Computed values

VAlO$_3$ in R-3, No. 148, (0001) slab, 4.5 Å film; DFT (r2SCAN) (remark: doubtful: it includes the strain energy of another functional's geometry); surface energy σ: 1.82 J/m^2
BiSbTe$_3$ in C2/m, No. 12, two-dimensional crystal, 1 layer; PBE+D3(BJ); EA: 4.24 eV
RbAuI$_3$ in C2/m, No. 12; DFT (r2SCAN); a-axis length: 13.51 Å; lattice parameter b: 7.998 Å; c: 8.841 Å; mass per unit volume: 5.222 g/cm3; average nearest-neighbor distance: 2.864 Å; lattice parameter β (conventional cell): 118.0 degrees [experiment: a = 13.447, b = 7.873, c = 8.767 Å (single crystal, 200 K, single-crystal X-ray diffraction, on the paper's own axes)]
MoGeSi in I4mm, No. 107; DFT (PBEsol); a-axis length: 3.246 Å; c: 8.008 Å; mass per unit volume: 7.742 g/cm3; average nearest-neighbor distance: 2.617 Å; min. internuclear distance: 2.614 Å
SiC in R3m, No. 160, V$_\text{Si}^{×}$, under -1% of biaxial strain in the (111) plane, 54-atom cell; DFT (PBEsol) (remark: doubtful: the moment doesn't fit the electron count, so bands are partly filled on this k-mesh); net spin magnetic moment per cell: 1.556 Bohr magnetons; highest spin moment of any atom: 0.313 Bohr magnetons
MoRu$_3$ in P6$_3$/mmc, No. 194, V$_\text{Mo}^{×}$, 24-atom cell; DFT (r2SCAN); electronic DOS in a window of about ±0.4 eV centered on the Fermi energy: 0.973 states/eV per atom
rock-salt PbTe in Fm-3m, (001) surface, 12.9 Å film; DFT (PBEsol); ionization energy: 4.57 eV [experiment: PbTe (Fm-3m): ionisation energy = 5 eV (photoemission threshold)]
In$_2$VPO$_8$ in Amm2, No. 38; DFT (LDA) (remark: doubtful: it includes the strain energy of another functional's geometry); alloy formation enthalpy from the Cmcm parent compounds InVO$_4$ and InPO$_4$: 12.85 meV atom⁻¹
tetragonal ZrO$_2$, (100) slab, 8.9 Å film; TPSS; calculated electronic band gap: 3.19 eV [experiment: bulk ZrO2 (tetragonal, P42/nmc): band gap = 5.8 eV]
NaH in Fm-3m, No. 225; DFT (r2SCAN); static dielectric constant: 8.6
GeSi3C3Sn in P3m1, neutral H interstitial, 32-atom cell, from the pure elements; DFT (PBEsol); ΔE$_f$: 0.23 eV
Al$_4$PSbAs$_2$ in I-4, No. 82, Sb$_\text{P}^{×}$, 32-atom cell, from the pure elements; PBEsol+D3(BJ) (remark: doubtful: it includes the strain energy of another functional's geometry); ΔE$_f$: 0.87 eV